Calculated properties

crystal, space group, system, method, volume [Å³ per atom], measured
trigonal Ag2SrBaSb2, "P-3m1, no. 164", -, PET-OMAD-S (machine-learned potential), 28.8, -
trigonal Ag2CaS2, "P-3m1, no. 164", -, PBEsol+D3(BJ), 19.2, -
tetragonal GaYN2, "P-4m2, no. 115", +0.5% [100] uniaxial strain, GGA-PBEsol, 14.5, -
Ta2Nb4Mo3W3, Cm, -, r²SCAN+SOC, 16.7, -
hexagonal NiYGe, "P63/mmc, no. 194", -, GGA-PBEsol, 17.7, -
Ag2ZnSiS4, Pmn21, -, r²SCAN, 20.8, -
orthorhombic B2NP, "Pmn21, no. 31", -2.25% [010] uniaxial strain, PBEsol+D3, 8.4, -
cubic BAs, -, -, GGA-PBEsol, 13.6, volume = 13.63 Å³/atom (diffraction)
hexagonal Sc2SeS, "P63/mmc, no. 194", -, GGA-PBEsol, 18.2, -
hexagonal Ti5In, "P-6m2, no. 187", pressurized to 10 GPa, GGA-PBEsol, 16.3, -
rhombohedral ZnMgTe2, "R3m, no. 160", -, HSE, 31.3, -
Cr3Si-type PtV3, -, -1.5% [110] uniaxial strain, MEAM (force field), 14.0, unstrained PtV3 (Pm-3n): volume = 13.95 Å³/atom (diffraction)